When CuAlTe2 [Pmc21] is calculated with HSE06, the calculated energy gap is 1.75 eV. As measured, CuAlTe2 (I-42d) has a band gap of 2.06 eV (approximate).

When RbK3AcBi3S8 [R32] is calculated with r2SCAN+rVV10, the shallow-donor binding energy in the hydrogenic effective-mass approximation is 7.2 meV, the effective Bohr radius of a hydrogenic donor is 26.1 Å and the ε_static (point-charge screening) is 42.4.

We ran r2SCAN on Zr4V4Ge3Si [Cmcm] and found that its calculated density is 6.65 g/cc, its energy above the lowest-energy combination of other phases is 3 meV atom⁻¹, its atomisation energy per atom is 5.58 eV per atom and its density of states at the Fermi level is 0.36 per eV per atom.

We ran r2SCAN on a (103)-oriented surface of Li6MgTe4 [No. 115] (remark: may be polar) and found that its surface energy σ is 0.40 J m⁻².

We ran r2SCAN+rVV10 on the (201) surface of BaSe2 [Pa-3] and found that its surface energy σ is 0.43 J m⁻².

When MS2-lithium monoboride [No. 194] is calculated with r2SCAN+rVV10, the magnetic moment per atom is 0.00 μ_B/atom.

When alpha-Sn [Fd-3m] is calculated with r2SCAN+rVV10, the calculated density is 5.66 g/cc, the atomisation energy per atom is 3.47 eV per atom and the density of states at the Fermi level is 0.013 per eV per atom. Experimentally, Sn (Fd-3m) has a density of 5.75 g/cm³ (grey tin, 293 K) and a cohesive energy of 3.12 eV per atom (α).

When V7FeB8 [No. 25] is calculated with r2SCAN, the volume per atom is 8.9 Å^3/atom.

When Na6LiAl3Ge2O12 [No. 7] is calculated with r2SCAN, the E_form is -2.38 eV per atom.

We ran r2SCAN on the (111) surface of Cu15Si4 [I-43d] and found that its CH4 adsorption energy ΔE_ads in the molecular state from r2SCAN is -0.15 eV.

When the (110) surface of ZnV2O6 [P42/mnm] is calculated with r2SCAN+rVV10, the surface energy σ is 0.70 J m⁻².

We ran r2SCAN+rVV10, against HSE06's band edges on interstitial H in TeSe3 [P3121] and found that its donor energy level below the bottom of the conduction band is 0.48 eV, its acceptor charge transition level referenced to the VBM is 0.70 eV, its ionization energy of the deepest defect level, measured from the nearer band edge is 0.48 eV and its ΔE_form(H_i, q = +1) at the VBM is 0.84 eV.

When BaVO3 [No. 127] is calculated with HSE06, the calculated minimum vertical gap between the valence and conduction bands is 1.79 eV, the calculated density is 6.38 g/cc and the energy above the lowest-energy combination of other phases is 96 meV atom⁻¹.

We ran r2SCAN on BiAuO2 [No. 71] and found that its volume per atom is 17.9 Å^3/atom.

When Y3PdAg [No. 146] is calculated with r2SCAN, the magnetic moment per atom is 0.05 μ_B/atom.

When Sr2BiI [I41/amd] is calculated with HSE06, the calculated energy gap is 1.37 eV.

We ran r2SCAN+U on MnWO4 [C2/m] and found that its volume per atom is 14.6 Å^3/atom. Experimentally, MnWO4 (P2/c) has a volume of 11.53 Å³/atom (diffraction).

We ran r2SCAN+rVV10 on CsSc3S5 [No. 12] and found that its E_form is -2.17 eV per atom.

When Ge3O5(OH)2 [No. 5] is calculated with r2SCAN+rVV10, the E_form is -1.66 eV per atom.

When Co3Pt [No. 11] is calculated with r2SCAN, the FM stabilisation energy against the most favourable competing order is 33 meV per magnetic atom.

When LiAlGeSe4 [No. 82] is calculated with r2SCAN+rVV10, the volume per atom is 24.9 Å^3/atom.

We ran r2SCAN+rVV10 on RaThO3 [Pm-3m] and found that its calculated density is 8.73 g/cc, its energy above the lowest-energy combination of other phases is 48 meV atom⁻¹ and its atomisation energy per atom is 6.88 eV per atom.

When Mg2Sn3O8 [No. 186] is calculated with HSE06, the calculated energy gap is 3.96 eV.

We ran r2SCAN on HfTa2Nb2W12Os2 [No. 65] and found that its rigidity modulus is 136 GPa and its Young's modulus of elasticity is 351 GPa.